First-principles data

When N1 V1 (P-6m2, hexagonal) (at the lattice parameters of TaN) is calculated with PBE, the ⟨dNN⟩ is 2.238 Å and the average V-site bond length (6 nearest neighbors) is 2.238 Å.

When 2H-WTe2 (P63/mmc, hexagonal) is calculated with LDA, the cell volume per atom is 24 Å³/atom.

We ran PBEsol on ordered Cd0.75Hg0.25Te (P-43m, cubic) (under an applied pressure of 2 GPa) and found that its unit-cell parameter a is 6.409 Å, its density is 6.612 g/cc, its ⟨dNN⟩ is 2.773 Å, its d_min(Hg–first shell) is 2.786 Å, its distance from mercury to the furthest atom in its first coordination sphere is 2.786 Å and its volume change is -4.201 %.

When H2 K1 Na1 S2 (Pm, monoclinic) (-0.5% (001) biaxial strain) is calculated with r2SCAN, the lowest zone-centre optic mode frequency (negative when imaginary) is 58.92 cm^-1, the average high-frequency dielectric constant is 2.892 and the n∞ (orientational average) is 1.700.

We ran MACE-MPA-0 (machine-learned potential) on Al2 As1 Ga1 Sb2 (Cm, monoclinic) and found that its cell volume per atom is 27 Å³/atom.

We ran r2SCAN on Al1 N3 Sc2 (Immm, orthorhombic) (-1.5% (001) biaxial strain) and found that its distance from nitrogen to the furthest atom in its first coordination sphere is 2.251 Å and its strain component in the direction normal to (001) is 0.676 %.

We ran PBEsol on Ge1 N2 Zn1 (P3m1, trigonal) and found that its density is 5.981 g/cc, its ⟨dNN⟩ is 1.874 Å, its unit-cell parameter a is 3.172 Å, its unit-cell edge length c is 5.289 Å and its min. NN distance for Zn is 1.962 Å.

When Co1 Fe1 Ni1 Pt1 (Pmm2, orthorhombic) is calculated with PBE, the total magnetic moment per atom is 1.4 Bohr magnetons per atom. Measurements on Fe0.25Co0.25Ni0.25Pt0.25 (alloy, Fm-3m) find a saturation moment per atom of 1.456 μB (50 K, isothermal magnetization curve).

When F1 Li1 O15 V6 (Amm2, orthorhombic) is calculated with r2SCAN, the total magnetic moment per atom is 0.0 Bohr magnetons per atom.

We ran MEAM (force field) on L12 TiPt3 (Pm-3m) (+0.5% biaxial strain in the (110) plane) and found that its strain energy is 0.867 meV/atom and its average in-plane stress (tensile positive) is 1.805 GPa.

When Na1 Pd2 (P63/mmc, hexagonal) (+1.2% (0001) biaxial strain) is calculated with PBE, the cell volume per atom is 19 Å³/atom.

We ran GW (G0W0@PBE) on Ba2 Nb1 O6 Sc1 (Pmm2, orthorhombic) (+2.4% (010) biaxial strain) and found that its calculated minimum vertical band gap is 3.159 eV.

We ran r²SCAN+SOC on Ga1 N1 Zn3 (Pm-3m, cubic) and found that its cell volume per atom is 14 Å³/atom.

We ran PBE on ordered Ga0.5Al0.5N (P3m1, trigonal) and found that its total energy with respect to the Cm configuration with 56% unlike-atom pairs is 3.937 meV/atom.

We ran PBE on As3 Ga5 In1 P3 (P3m1, trigonal) (under an applied pressure of 1.5 GPa) and found that its volume change is -2.162 %.

We ran PBE0 on Al2 Ga1 N4 Sc1 (P3m1, trigonal) and found that its calculated minimum vertical band gap is 5.022 eV.

When EuPdPb (Pnma) is calculated with PBE+U, the unit-cell parameter a is 7.658 Å, the lattice constant b is 4.822 Å and the unit-cell edge length c is 8.493 Å. Experimentally, it has a = 7.524, b = 4.76, c = 8.268 Å (Guinier powder X-ray diffraction, on the paper's own axes).

When Fe3 Ga1 Ge1 Mn3 (P4mm, tetragonal) (+1.5% (001) biaxial strain) is calculated with r2SCAN, the calculated bandgap is 0.0 eV.

We ran LDA on Bi2O2Se (I4/mmm) and found that its cell volume per atom is 18 Å³/atom. Measurements on it find a volume of 18.49 Å³/atom (diffraction).

We ran HSE06 on Al2 As1 In2 P3 (Pm, monoclinic) (at the lattice parameters of In2Al2P3Sb) and found that its calculated bandgap is 1.5 eV.

We ran PBE+U on scheelite-type LuVO4 (I41/a, tetragonal) and found that its electron band mass is 2.43 m₀.

We ran r2SCAN on SnGe3S2Se2 (Pm) and found that its hole conductivity effective mass (directional harmonic mean) is 0.568 m₀.

When ordered Cd0.5Zn0.5S (R3m, rhombohedral) is calculated with AM05+U, the calculated minimum vertical band gap is 1.555 eV.

We ran PBE on CsCl-type ZrRh and found that its density is 9.008 g/cc, its ⟨dNN⟩ is 2.854 Å, its unit-cell parameter a is 3.295 Å and its average Zr-site bond length (8 nearest neighbors) is 2.854 Å. Experiment gives it a = 3.255 Å (CsCl-type, high-temperature form).

We ran PBEsol on yuanjiangite (AuSn) (under an applied pressure of 4 GPa) and found that its unit-cell parameter a is 4.272 Å, its unit-cell edge length c is 5.485 Å, its density is 12.09 g/cc, its ⟨dNN⟩ is 2.782 Å, its d_min(Au–first shell) is 2.743 Å and its distance from gold to the furthest atom in its first coordination sphere is 2.822 Å. Measurements on AuSn (NiAs type, P63/mmc) at ambient pressure find a = 4.32, c = 5.52 Å. Measurements on AuSn (δ, P63/mmc) at ambient pressure find a density of 11700 kg/m³.

When CdHgS2 (R3m) is calculated with HSE06@PBE, the calculated minimum vertical band gap is 1.027 eV.

We ran PBE on ZnIn2 (I4/mcm) (+2.4% uniaxial strain along [001], other dimensions held) and found that its ⟨dNN⟩ is 2.960 Å, its d_min(In–first shell) is 3.012 Å and its distance from indium to the furthest atom in its first coordination sphere is 3.751 Å.

We ran PW91 on bcc Li and found that its cell volume per atom is 20 Å³/atom. In experiments on Li (Im-3m), the volume is 21.63 Å³/atom (293 K, diffraction).

When Co2GeSi (P21) (-1.2% uniaxial strain along [001]) is calculated with r2SCAN, the lowest zone-centre optic mode frequency (negative when imaginary) is 123.1 cm^-1.

We ran PBEsol on MoRu (P-3m1) and found that its average DOS within approximately ±0.2 eV of the Fermi level is 0.921 states/eV per atom and its average electron speed at the Fermi level is 4.334 10⁵ m/s.

We ran PBE+D3(BJ) on Mo1 Nb1 S8 W2 (Pmm2, orthorhombic) (-1% (010) biaxial strain) and found that its distance from sulfur to the furthest atom in its first coordination sphere is 2.443 Å and its strain component in the direction normal to (010) is 0.255 %.

We ran PBE on Cl6 Cs2 W1 Zr1 (P-3m1, trigonal) and found that its unit-cell parameter a is 7.951 Å, its unit-cell edge length c is 5.360 Å, its density is 4.264 g/cc and its ⟨dNN⟩ is 2.765 Å.